Task: estimate the DFT-r2SCAN result for Cu2CdSiS2Se2 (Fmm2).
Answer: cell parameter a 7.890 angstrom, b lattice parameter 7.926 angstrom, unit cell dimension c 10.58 angstrom, ρ 4.916 g cm⁻³, mean distance to the closest neighbouring atom 2.278 angstrom and separation of the closest pair of atoms 2.159 angstrom

Task: estimate the DFT-HSE06 result for LiGeSe$_{2}$ (P$\bar{1}$).
Answer: cell parameter a 6.909 angstrom, b lattice parameter 8.770 angstrom and unit cell dimension c 10.74 angstrom
In experiments on it, a = 6.773, b = 8.68, c = 10.63 Å (single crystal, 296 K, single-crystal X-ray diffraction, on the paper's own axes).

Q: What does DFT-r2SCAN give for a Ga atom occupying a Zn lattice site (4-fold site) in Ba$_{2}$Zn$_{3}$In$_{2}$ (C2/m) (1 in 12)?
A: The cell parameter a is 12.98 angstrom, the b lattice parameter is 4.603 angstrom, the unit cell dimension c is 7.189 angstrom, the mean dopant–neighbour distance over the 4 closest atoms is 2.674 angstrom and the relative change in volume per atom is 0.154 %.

Q: What does DFT-r2SCAN give for a Nb atom occupying a Si lattice site in hexagonal tungsten silicide (P6$_{2}$22) (1 in 18)?
A: The cell parameter a is 4.624 angstrom, the unit cell dimension c is 6.646 angstrom, the mean dopant–neighbour distance over the 10 closest atoms is 2.685 angstrom and the relative change in volume per atom is 2.564 %.